Computed values

r2SCAN predicts that CaSb4Te7 [P-3m1, no. 164] has a total magnetic moment per atom of 0.0 μB per atom.
r2SCAN+DMFT at 600 K with U = 4.2 eV, paramagnetic gives SrMo2O4 [I41/amd] (u: 4.2, double counting: following, bands: r2scan, kelvin: 600) a paramagnetic DMFT band gap of 1.85 eV, a largest screened local moment along one axis from paramagnetic DMFT of 2.76 μ_B and a max. local √⟨m_z²⟩ (DMFT) of 2.92 μ_B.
r2SCAN+rVV10 predicts that bayerite (aluminium hydroxide) has a total magnetic moment per atom of 0.0 μB per atom.
r2SCAN+U predicts that BiCo2O6 [P-31m, no. 162] has a volumetric mass density of 7.65 g/cm³, a formation energy with respect to competing phases of 99 meV atom⁻¹ and a DOS(E_F) of 0.58 per eV per atom.
r2SCAN gives Y6MgSi2Se14 [P3, no. 143] a shear modulus μ of 26 GPa and a Young's modulus of 68 GPa.
r2SCAN+rVV10 predicts that Mg5SeS4 [I4/mmm, no. 139] has a mean atomic volume of 18 A^3/atom.
r2SCAN gives zinc blende cadmium selenide a heat of formation of -0.8 eV atom⁻¹. Experiment gives CdSe (α (hexagonal), P63mc) a formation enthalpy of -136 kJ/mol (298 K).
r2SCAN predicts that Fe15GaGe4 [R-3m, no. 166] has a mean atomic volume of 12 A^3/atom.
r2SCAN predicts that Pd5Se2 [C2/c] has a shear modulus μ of 26 GPa and a Young's modulus of 72 GPa.
r2SCAN predicts that Ti5Ga3 [P63/mcm, no. 193] (no spin) has a heat of formation of -0.5 eV atom⁻¹.
r2SCAN predicts that titanium oxysulfate [P212121, no. 19] has a heat of formation of -2.2 eV atom⁻¹. In the lab, TiO(SO4) (phase not stated) shows a formation enthalpy of -1637 kJ/mol, or -2.4238 eV/atom (298 K).
r2SCAN predicts that L21 Co2MnAl has a volumetric mass density of 7.31 g/cm³, a formation energy with respect to competing phases of 8 meV atom⁻¹, an atomisation energy per atom of 4.42 eV atom⁻¹ and a DOS(E_F) of 0.41 per eV per atom.
r2SCAN gives the (110) surface of ScCoNiSn [F-43m, no. 216] a surface energy σ of 1.6 J/m^2.
r2SCAN predicts that the (110) surface of NaBiO2 [C2/c, no. 15] has a surface energy σ of 0.4 J/m^2.
r2SCAN gives Gd3GaO6 [Cmc21, no. 36] (remark: the magnetic order is undecided) a maximum magnetic moment on an individual atom of 6.86 μ_B, a saturation magnetisation μ_0M_s of 0.00 T and an E(lowest non-FM order) − E(FM) of -4 meV per magnetic atom.
spin-polarised G0W0 from HSE06 predicts that titanium(III) oxide [C2/c, no. 15] has an energy of the lowest unoccupied d state relative to the CBM (G0W0 on HSE06) of 0.00 eV.
r2SCAN+DMFT at 600 K predicts that Ra4Nb4O11 [P4/mmm, no. 123] has a magnetic-ion contribution to the states at the poorer edge of the DMFT gap (0 if there is no gap or a wide band sets it) of 0.00 %.
r2SCAN+rVV10 gives NaMgAs [P4/nmm, no. 129] a mean atomic volume of 23 A^3/atom. In experiments on it, the volume is 23.18 Å³/atom (diffraction).
r2SCAN+rVV10 predicts that the (110) surface of CsNaPbO3 [C2/c] has an E_vac − E_VBM of 4.3 eV.
r2SCAN gives antiperovskite Y3TlC [Pm-3m] a B_0 of 83 GPa.
the RPA on a second structure type (on r2SCAN's orbitals) predicts that YRhTe [F-43m] has a random phase approximation (RPA) energy difference, ZrBeSi prototype minus this structure of 134 meV atom⁻¹.
r2SCAN+U+rVV10 predicts that Cu5V2O10 [P21/c, no. 14] has a shear modulus μ of 34 GPa and a Young's modulus of 89 GPa.
r2SCAN+rVV10 predicts that the (100) surface of AgZnInTe3 [Cm, no. 8] (remark: may be polar) has a surface energy σ of 0.5 J/m^2.
r2SCAN predicts that Sc3N2 [R-3m, no. 166] has a shear modulus μ of 58.8 GPa and a Young's modulus of 152 GPa.
r2SCAN predicts that Ti3NbAl2 [P-3m1, no. 164] has a mean atomic volume of 17 A^3/atom.
r2SCAN+rVV10 gives the (0001) surface of CaB2C6 [P6/mmm, no. 191] a surface energy σ of 1.0 J/m^2.
r2SCAN+rVV10 gives Ag2GeO3 [P212121] a volumetric mass density of 6.62 g/cm³, a formation energy with respect to competing phases of 30 meV atom⁻¹ and an atomisation energy per atom of 4.16 eV atom⁻¹.
r2SCAN+U gives NdVO3 [P21/m, no. 11] (remark: 4f moments left out) a total magnetic moment per atom of 0.0 μB per atom.
AFQMC on cohesion (against r2SCAN) gives Li2Cd2O3 [R-3m, no. 166] an AFQMC correction to the cohesive energy of 0.01 eV atom⁻¹.
r2SCAN gives LaIr2Ga3 [Cmcm, no. 63] (remark: metallic, and in good metals electrons carry most of the heat) an average sound velocity v_m of 2.30 km/s, a maximum sound velocity over all directions of 5.09 km/s, a slowest speed of sound in any crystal direction of 1.73 km/s, a polycrystalline acoustic impedance of 47.0 MRayl and an amorphous limit of the lattice thermal conductivity at 300 K from the Cahill model of 0.63 W/m-K.
G0W0 from r2SCAN, before the exciton predicts that SrIn2P2 [P63/mmc, no. 194] has a theoretical G₀W₀ quasiparticle gap (excitonic effects neglected) of 1.04 eV.
r2SCAN predicts that Sr2ZnSn3 [P63/mmc, no. 194] has a volumetric mass density of 5.42 g/cm³, a formation energy with respect to competing phases of -4 meV atom⁻¹, an atomisation energy per atom of 3.09 eV atom⁻¹ and a DOS(E_F) of 0.07 per eV per atom.